First-principles data

Task: estimate the r2SCAN+rVV10 result for BaIBr in Pnma.
Answer: net moment 0.00 μB per atom

Task: estimate the r²SCAN result for alpha-Zn$_{3}$BO$_{7}$P.
Answer: net moment 0.00 μB per atom

Task: estimate the r²SCAN result for Al$_{3}$LaC$_{3}$ in R3m.
Answer: net moment 0.00 μB per atom

Task: estimate the r²SCAN result for ScCa$_{3}$Ge$_{4}$ in Pmm2.
Answer: net moment 0.00 μB per atom

Q: What does r²SCAN give for Ni$_{2}$Gd in Fd-3m?
A: The net moment is 2.35 μB per atom.
Measurements on it find a saturation moment per atom of 2.206 μB (polycrystal, 5 K, magnetisation isotherm).

Q: What does r2SCAN+rVV10 give for PbPd$_{3}$ in Pm-3m?
A: The net moment is 0.00 μB per atom.

Q: What does r2SCAN+rVV10 give for SmNaTe$_{2}$ in R-3m (remark: 4f moments left out)?
A: The net moment is 0.00 μB per atom.

Q: What does r2SCAN+rVV10 give for OsY$_{2}$Li in Fm-3m?
A: The net moment is 0.00 μB per atom.

Task: estimate the r²SCAN result for InRh$_{6}$LaGe$_{3}$ in P-6m2.
Answer: net moment 0.00 μB per atom

Q: What does r²SCAN give for Heusler AlPt$_{2}$Sc?
A: The net moment is 0.00 μB per atom.

Task: estimate the GGA-PBE result for InHgPt$_{2}$ in I4/mmm.
Answer: net moment 0.00 μB per atom

Q: What does r²SCAN give for ZnNi$_{4}$Sb$_{2}$ in R3m?
A: The net moment is 0.00 μB per atom.

Task: estimate the r2SCAN+rVV10 result for Cu$_{2}$RbSi in P6$_{3}$/mmc.
Answer: net moment 0.00 μB per atom

Q: What does r²SCAN give for VTa$_{3}$B$_{8}$ in P6/mmm?
A: The net moment is 0.09 μB per atom.

Q: What does r2SCAN+rVV10 give for NiSe$_{2}$ in P-3m1?
A: The net moment is 0.00 μB per atom.

Task: estimate the r²SCAN result for Rb2Mo2O7 in C2/c.
Answer: net moment 0.00 μB per atom

Task: estimate the r2SCAN+rVV10 result for Cu$_{5}$K$_{2}$Te$_{5}$ in Cmcm.
Answer: net moment 0.00 μB per atom

Task: estimate the r²SCAN result for NdNiCuSi2 in I-4m2 (remark: 4f moments left out).
Answer: net moment 0.00 μB per atom

Q: What does r2SCAN+rVV10 give for ZnRu$_{3}$Ba$_{2}$P$_{4}$ in P4/nmm?
A: The net moment is 0.00 μB per atom.

Q: What does r²SCAN give for TaTlF$_{6}$ in R-3?
A: The net moment is 0.00 μB per atom.

Task: estimate the r²SCAN result for Ru$_{3}$ThB$_{2}$ in P6/mmm.
Answer: net moment 0.00 μB per atom

Q: What does r²SCAN give for orthorhombic FeMnP?
A: The net moment is 1.33 μB per atom.

Q: What does r²SCAN give for Cd$_{2}$HfB in P-3m1?
A: The net moment is 0.00 μB per atom.

Task: estimate the r²SCAN result for GaPtSi in R-3m.
Answer: net moment 0.00 μB per atom

Task: estimate the HSE06+D3 result for Te$_{5}$O$_{12}$F$_{6}$ in P-3.
Answer: net moment 0.00 μB per atom

Task: estimate the r2SCAN+D4 result for Ir$_{2}$ZrThSb$_{2}$ in P2$_{1}$/m.
Answer: net moment 0.00 μB per atom

Task: estimate the r²SCAN result for NiSmGe in P4/nmm (remark: 4f moments left out).
Answer: net moment 0.00 μB per atom

Q: What does r²SCAN give for Al$_{4}$Sr in I4/mmm?
A: The net moment is 0.00 μB per atom.

Task: estimate the r²SCAN result for AlGd$_{3}$N in Pm-3m.
Answer: net moment 4.36 μB per atom

Task: estimate the r²SCAN result for RhScMgO$_{4}$ in Imma.
Answer: net moment 0.00 μB per atom

Q: What does r²SCAN give for NaSrPd4 in Cmmm?
A: The net moment is 0.00 μB per atom.

Task: estimate the r2SCAN+rVV10 result for Mo$_{6}$W$_{2}$PtSe$_{16}$ in P3m1.
Answer: net moment 0.00 μB per atom